DFT results

## TaW3S7Se (P3m1)
revTPSS results
average DOS within approximately ±0.4 eV of the Fermi level: 0.174 states/eV per atom

## LaLuO3 (P21/m)
DFT (PBE) results
volume: 15 Å³ per atom

## AuCu I
r²SCAN+rVV10 results
formation enthalpy: -0.1 eV/atom
experiment: formation enthalpy -18 kJ/mol (at 320 K, by liquid tin solution calorimetry)

## PbTiO3 (Pm-3m), P = 5 GPa
revTPSS results
bulk modulus: 213 GPa
experiment: PbTiO3 (P4mm) at ambient pressure: bulk modulus 81.56 GPa

## BiSbSeTe2 (Cm), +1.5% (001) biaxial strain
HSE06@PBE results
theoretical direct gap Eg,dir: 0.603 eV

## SnZnO2 (Pmma)
rev-vdW-DF2 results
formation enthalpy: -1.3 eV/atom

## SrCrB3O7 (Cmme)
PBE+U results
formation enthalpy: -2.9 eV/atom

## BaYbPBr (R3m), -3.6% strain along [0001], no Poisson relaxation
PET-OMat-S (machine-learned potential) results
remark: doubtful: it relaxed to a cell whose proportions differ from the given one's by over 8%
E_strain: 4.940 meV per atom
stress along the uniaxial loading direction (positive for tension): -1.640 GPa

## Na2H8AsPO10 (Pm), P = 6 GPa
HSE06@PBE results
theoretical direct gap Eg,dir: 6.825 eV

## GaAl3N4 (Pm), Pm order with 38% unlike pairs
PET-MAD-S 1.6 (machine-learned potential) results
volume: 11 Å³ per atom

## In3GaAsSb3 (Cm), +1.5% uniaxial strain along [100], other dimensions held
DFT (PBEsol) results
E_strain: 1.869 meV per atom
stress along the uniaxial loading direction (positive for tension): 1.299 GPa

## CaPbSn2Se6 (P4/mmm)
PET-OMat-S (machine-learned potential) results
remark: without LO-TO splitting
top zone-centre optical mode: 208 cm⁻¹